GeHfO3 [R3m] by MACE-MPA-0 (machine-learned potential) → elastic tensor component C$_{44}$ 40.26 GPa, Voigt-Reuss-Hill Poisson ratio ν$_{VRH}$ 0.316, v$_L$ (polycrystal) 5.182 km/s, v$_t$ (polycrystal) 2.689 km/s, Debye characteristic temperature from elastic data 367.0 K
BiGa$_4$P$_3$ [No. 121] by GFN1-xTB (tight binding) → elastic tensor component C$_{44}$ 35.96 GPa, Voigt-Reuss-Hill Poisson ratio ν$_{VRH}$ 0.285, v$_L$ (polycrystal) 4.508 km/s, v$_t$ (polycrystal) 2.470 km/s, Debye characteristic temperature from elastic data 277.8 K
Al$_6$CoNi [No. 160] by SevenNet-0 (machine-learned potential) → elastic tensor component C$_{44}$ 27.64 GPa, Voigt-Reuss-Hill Poisson ratio ν$_{VRH}$ 0.348, v$_L$ (polycrystal) 5.900 km/s, v$_t$ (polycrystal) 2.849 km/s, Debye characteristic temperature from elastic data 388.0 K
LiLuNiSi [No. 216] by LDA → elastic tensor component C$_{44}$ 71.62 GPa, Voigt-Reuss-Hill Poisson ratio ν$_{VRH}$ 0.265, v$_L$ (polycrystal) 5.087 km/s, v$_t$ (polycrystal) 2.874 km/s, Debye characteristic temperature from elastic data 399.9 K
α-FSY [No. 129] by PET-OMAD-S+D3(BJ) (machine-learned potential) → elastic tensor component C$_{44}$ 64.10 GPa, Voigt-Reuss-Hill Poisson ratio ν$_{VRH}$ 0.265, v$_L$ (polycrystal) 6.380 km/s, v$_t$ (polycrystal) 3.609 km/s, Debye characteristic temperature from elastic data 481.0 K
BaBiCdF [No. 129] by SevenNet-l3i5 (machine-learned potential) → elastic tensor component C$_{44}$ 8.80 GPa, Voigt-Reuss-Hill Poisson ratio ν$_{VRH}$ 0.400, v$_L$ (polycrystal) 2.998 km/s, v$_t$ (polycrystal) 1.224 km/s, Debye characteristic temperature from elastic data 136.2 K
C$_4$SiTa$_2$V [No. 160] by SevenNet-l3i5 (machine-learned potential) → elastic tensor component C$_{44}$ 119.2 GPa, Voigt-Reuss-Hill Poisson ratio ν$_{VRH}$ 0.329, v$_L$ (polycrystal) 6.698 km/s, v$_t$ (polycrystal) 3.381 km/s, Debye characteristic temperature from elastic data 522.0 K
Li [No. 139] by PET-OMat-S (machine-learned potential) (remark: doubtful) → elastic tensor component C$_{44}$ 11.42 GPa, Voigt-Reuss-Hill Poisson ratio ν$_{VRH}$ 0.304, v$_L$ (polycrystal) 6.670 km/s, v$_t$ (polycrystal) 3.539 km/s, Debye characteristic temperature from elastic data 433.1 K [lab value: Li (Im-3m): longitudinal speed of sound = 5.48 km/s (polycrystal, 295 K, ultrasonic pulse-echo), transverse speed of sound = 2820 m/s, or 2.82 km/s (at 12 MHz); Li (phase not stated): Poisson's ratio = 0.359 (83 K), Debye temperature = 344 K (limit as T approaches 0 K)]
Hg$_2$MgTe$_6$Zn$_3$ [No. 156] by SevenNet-l3i5 (machine-learned potential) → elastic tensor component C$_{44}$ 12.35 GPa, Voigt-Reuss-Hill Poisson ratio ν$_{VRH}$ 0.331, v$_L$ (polycrystal) 3.080 km/s, v$_t$ (polycrystal) 1.548 km/s, Debye characteristic temperature from elastic data 161.3 K
CoMn$_4$Nb [No. 216] by PBEsol → elastic tensor component C$_{44}$ 119.2 GPa, maximum site-projected spin moment 0.540 Bohr magnetons, Voigt-Reuss-Hill Poisson ratio ν$_{VRH}$ 0.312, v$_L$ (polycrystal) 6.814 km/s, v$_t$ (polycrystal) 3.562 km/s, Debye characteristic temperature from elastic data 523.4 K
CoV$_8$ [No. 139] by PET-OMat-S (machine-learned potential) → elastic tensor component C$_{44}$ 28.00 GPa, Voigt-Reuss-Hill Poisson ratio ν$_{VRH}$ 0.395, v$_L$ (polycrystal) 6.030 km/s, v$_t$ (polycrystal) 2.515 km/s, Debye characteristic temperature from elastic data 360.3 K
NbNi$_4$Ta [No. 164] by PET-OMat-S (machine-learned potential) → elastic tensor component C$_{44}$ 65.16 GPa, Voigt-Reuss-Hill Poisson ratio ν$_{VRH}$ 0.334, v$_L$ (polycrystal) 5.354 km/s, v$_t$ (polycrystal) 2.673 km/s, Debye characteristic temperature from elastic data 380.4 K
LuNiC2 [P4/nmm], on the lattice of ScNiC2 by PET-OMat-S (machine-learned potential) → elastic tensor component C$_{44}$ 90.89 GPa, Voigt-Reuss-Hill Poisson ratio ν$_{VRH}$ 0.296, v$_L$ (polycrystal) 6.219 km/s, v$_t$ (polycrystal) 3.349 km/s, Debye characteristic temperature from elastic data 512.1 K [lab value: unstrained LuNiC2 (monoclinic CDW superstructure, Cm): Debye temperature = 500 K (single crystal, calorimetric, low temperature specific heat)]
MgHg4S5 [P3m1], P3m1 order with 20% unlike pairs by SevenNet-0+D3(BJ) (machine-learned potential) → elastic tensor component C$_{44}$ 9.36 GPa, Voigt-Reuss-Hill Poisson ratio ν$_{VRH}$ 0.405, v$_L$ (polycrystal) 3.240 km/s, v$_t$ (polycrystal) 1.298 km/s, Debye characteristic temperature from elastic data 149.2 K
Fe$_3$MnPt$_{12}$ [No. 229] by PBEsol (remark: not the ground state) → elastic tensor component C$_{44}$ 125.2 GPa, maximum site-projected spin moment 3.816 Bohr magnetons, Voigt-Reuss-Hill Poisson ratio ν$_{VRH}$ 0.325, v$_L$ (polycrystal) 4.589 km/s, v$_t$ (polycrystal) 2.339 km/s, Debye characteristic temperature from elastic data 320.6 K
CaCu$_2$Ga [No. 166] by PET-OMAD-S (machine-learned potential) → elastic tensor component C$_{44}$ 14.47 GPa, Voigt-Reuss-Hill Poisson ratio ν$_{VRH}$ 0.284, v$_L$ (polycrystal) 4.266 km/s, v$_t$ (polycrystal) 2.344 km/s, Debye characteristic temperature from elastic data 294.5 K